DFT results

DFT (PBE) run on Ba2CuAlS4 in Fddd, no. 70 finished: net moment = 0.00 μB/atom
r2SCAN+U run on CoSiAs2O6 in Ima2 (remark: the magnetic order is undecided) finished: largest atomic moment = 2.50 μB, magnetisation = 0.22 T, lead of parallel spins over the best other order = 0.0 meV per magnetic atom
r2SCAN+rVV10 run on Rb3SbS2F4 in P3m1, no. 156 finished: volume = 24.3 Å³/atom
a learned potential, on a structure that the potential relaxed and DFT didn't run on MnBF6 in P21/m finished: volume by a learned potential, on a structure that it relaxed and DFT didn't = 12.87 Å³ per atom, formation energy by a learned potential, on a structure that it relaxed and DFT didn't = -2.769 eV per atom, energy above rivals by a learned potential, on a structure that it relaxed and DFT didn't = 98 meV per atom
r2SCAN+U run on LiNiTaO4 in Imma, no. 74 finished: calculated least direct gap = 2.71 eV
DFT (r2SCAN) run on magnesium dihydride in Pn-3m, no. 224 finished: density = 1.17 g/cm³, energy above competing phases = 168 meV/atom, cohesive energy = 2.22 eV/atom; vs expt.: MgH2 (P42/mnm): density = 1.45 g/cm³, cohesive energy = 658.3 kJ/mol, or 2.274 eV per atom (enthalpy of atomisation at 298 K)
r2SCAN+U run on Mn2FeO3F in R-3m, no. 166 finished: largest atomic moment = 4.15 μB, magnetisation = 0.71 T, lead of parallel spins over the best other order = -234 meV per magnetic atom
DFT (r2SCAN) run on In2AlF5 in P4/mmm, no. 123 finished: volume = 18.0 Å³/atom
DFT (PBE) run on sodium chlorate in P2_13, no. 198 finished: volume = 15.1 Å³/atom; vs expt.: volume = 14.12 Å³/atom (diffraction)
r2SCAN+rVV10 run on MoI2Cl in Cmcm, no. 63 finished: energy of formation = -0.66 eV/atom
r2SCAN+rVV10 run on Sc2BeB2C in Pmm2, no. 25 finished: shear modulus = 180 GPa, Young's modulus = 405 GPa
DFT (r2SCAN) run on CaCu5-type lanthanum pentanickel finished: largest atomic moment = 0.49 μB, magnetisation = 0.25 T, size of the spin polarisation at Fermi level = 56 %, lead of parallel spins over the best other order = 27 meV per magnetic atom